r²SCAN+rVV10 gives rhombohedral MnCr<sub>3</sub>Te<sub>8</sub> (R-3m, No. 166) a compression modulus of 34 GPa. DFT (r2SCAN) gives triclinic Zn<sub>2</sub>(SO<sub>3</sub>)(SO<sub>4</sub>) (P-1, No. 2) a compression modulus of 68 GPa. DFT (r2SCAN) predicts that orthorhombic V<sub>2</sub>WP<sub>3</sub> (Pmc2<sub>1</sub>, No. 26) has a compression modulus of 173 GPa. r²SCAN+rVV10 gives orthorhombic Rb<sub>2</sub>AuBi (Cmcm, No. 63) a compression modulus of 16 GPa. DFT (r2SCAN) predicts that Sr5Ag4Zn (P4/mmm) has a compression modulus of 31 GPa. DFT (r2SCAN) gives monoclinic La<sub>2</sub>Ru<sub>2</sub>Zn<sub>2</sub>C (C2/m, No. 12) a compression modulus of 85 GPa. DFT (r2SCAN) predicts that tetragonal Sc<sub>2</sub>CoIn<sub>8</sub> (P4/mmm, No. 123) has a compression modulus of 74 GPa. DFT (r2SCAN) gives tetragonal Y<sub>2</sub>MnInC (P4/mmm, No. 123) a compression modulus of 88 GPa. DFT (r2SCAN) gives Y3RhIn3Sn2 (P-62m) a compression modulus of 78 GPa. DFT (r2SCAN) gives tetragonal LaW<sub>2</sub>Si<sub>2</sub>C (P4/mmm, No. 123) a compression modulus of 187 GPa. DFT (r2SCAN) predicts that KNa2P3O6N3H3·2H2O (P-1) has a compression modulus of 33 GPa. DFT (r2SCAN) predicts that hexagonal TbCuIn (P-62m, No. 189) has a compression modulus of 84 GPa. DFT (r2SCAN) predicts that rhombohedral Zr<sub>3</sub>Ni<sub>8</sub>Cu (R3m, No. 160) has a compression modulus of 185 GPa. DFT (r2SCAN) predicts that orthorhombic Y<sub>2</sub>Fe<sub>3</sub> (Cmce, No. 64) has a compression modulus of 74 GPa. DFT (r2SCAN) gives hexagonal YPtP (P-6m2, No. 187) a compression modulus of 137 GPa. DFT (r2SCAN) predicts that rhombohedral Mg<sub>9</sub>Si<sub>5</sub> (R-3c, No. 167) has a compression modulus of 62 GPa. DFT (r2SCAN) gives Mg2Si (Fm-3m) a compression modulus of 58 GPa. In the lab, it shows a bulk modulus of 55 GPa. r²SCAN+rVV10 predicts that monoclinic C<sub>4</sub>H<sub>9</sub>NO (P2<sub>1</sub>/c, No. 14) has a compression modulus of 13 GPa. r²SCAN+U gives Fe2Ge3O8 (C2/m) a compression modulus of 165 GPa. r²SCAN+U predicts that trigonal BaCaFe<sub>4</sub>O<sub>8</sub> (P-31m, No. 162) has a compression modulus of 103 GPa. DFT (r2SCAN) predicts that tetragonal WCrRh<sub>6</sub> (P4/mmm, No. 123) has a compression modulus of 269 GPa. DFT (r2SCAN) gives rhombohedral YPtAl<sub>4</sub>Ge<sub>2</sub> (R-3m, No. 166) a compression modulus of 96 GPa. DFT (r2SCAN) predicts that Sc5PtIn4 (P4/mmm) has a compression modulus of 79 GPa. DFT (r2SCAN) predicts that triclinic RbNbO<sub>3</sub> (rubidium niobate) (P-1, No. 2) has a compression modulus of 45 GPa.